Computed values

* hexagonal WSeTe (P6$_{3}$mc), +2% uniaxial strain along [11-20], other dimensions held: TASK (remark: doubtful) electron effective mass m* 0.47 mₑ
* rhombohedral K$_{4}$CdP$_{2}$ (R$\bar{3}$m), +0.8% uniaxial strain along [11-20]: MS2 electron effective mass m* 0.29 mₑ
* 33R-carborundum, -0.5% uniaxial strain along [1-100]: PBE (remark: doubtful: the k-points may have missed a band edge, or a crossing of bands) electron effective mass m* 0.50 mₑ [observed: unstrained SiC (phase not stated): electron mass = 0.6 m_e]
* alpha-gallium sesquioxide, +1% biaxial strain in the (0001) plane: PBE electron effective mass m* 0.20 mₑ [observed: Ga2O3 (alpha (corundum, rhombohedral), R-3c): electron mass = 0.316 m_e (film, along c, infrared ellipsometry)]